DFT (LDA) predicts that rhombohedral Bi2MnS2Te2 (R3m) has a largest single-site spin moment (m_max) of 4.605 Bohr magnetons.

DFT-PBE gives tetragonal Cr2MoN2Nb (P4mm) a calculated bandgap of 0.00 eV.

DFT-PBE predicts that K2WBr3Cl3 (Fmm2) has an average distance between each Br atom and its closest neighbour of 2.549 Å.

DFT-PBEsol predicts that V_Nb (q = 0) in 2H-LiNbS2 (P6_3/mmc) (32-atom cell, chemical potentials of the pure elements) has an energy of formation of 5.27 eV.

DFT-r2SCAN predicts that cubic Cd4Se3Te (P-43m) has a maximum phonon frequency at Γ (simulation cell) of 173.3 cm^-1 and a formation energy referenced to the F-43m phases of CdTe and CdSe of 11.70 meV/atom.

DFT-PBE predicts that the (001) surface of B20 MnSi (P213) (9.0 Å film) has a work function of 4.26 eV.

DFT-PBEsol predicts that SrSbBi (P4/nmm) has a DOS near EF (about ±0.4 eV) of 0.410 states/eV per atom.

DFT-PBE gives V_In (q = 0) (site 1 of 2) in monoclinic Al2InN3 (Cm) (36-atom host supercell) (remark: doubtful) a largest single-site spin moment (m_max) of 0.449 Bohr magnetons.

DFT-PBE gives Sb_Se in hexagonal zinc monoselenide ((0001)-oriented, in-plane biaxial strain of +2%, 1 of 18 sites doped) a unit-cell parameter a of 4.131 Å, a unit-cell parameter c of 6.616 Å, a doped-site bond distance d_avg, averaged over the 4 nearest neighbours of 2.599 Å and a ΔV_atom/V_atom of 0.772 %.

rev-vdW-DF2 gives O substituting for N (site 1 of 2) in BN (P-6m2) (1 in 18) a unit-cell parameter a of 2.511 Å, a unit-cell parameter c of 6.405 Å, a doped-site bond distance d_avg, averaged over the 3 nearest neighbours of 1.498 Å and a ΔV_atom/V_atom of -1.076 %.

PET-OMat-S (machine-learned potential) gives tetragonal Ga2PSb (P-4m2) a mean atomic volume of 25.2 Å³ per atom.

DFT-PBE gives a neutral Cd vacancy in wurtzite CdTe (P63mc) (36-atom cell) an average outward relaxation of the first-neighbor shell around the defect of -0.199 Å and a largest atomic shift in the host crystal of 0.241 Å.

DFT-PBEsol gives orthorhombic La2NiO4 (Fmmm) a DOS near EF (about ±0.4 eV) of 0.400 states/eV per atom, a spin polarization P close to the Fermi level of -55.47 % and a largest single-site spin moment (m_max) of 0.695 Bohr magnetons. In experiments on La2NiO4 (phase not stated), the ordered moment is 1.68 μB (for Ni, neutron diffraction).

DFT (LDA) predicts that C substituting for N in wurtzite AlN (P63mc) (1 in 18) has a substitution energy E_sub of 5.65 eV.

rev-vdW-DF2 predicts that an ultrathin sheet of orthorhombic germanium(II) sulfide (Pnma) (1 ML) has an ionisation energy of 5.11 eV. When GeS (orthorhombic layered, Pnma) is measured, the ionisation energy is 5.74 eV (XPS).

SevenNet-l3i5+D3(BJ) (machine-learned potential) predicts that monoclinic BiSbTe3 (P2/m) has a bulk modulus B0 of 38 GPa.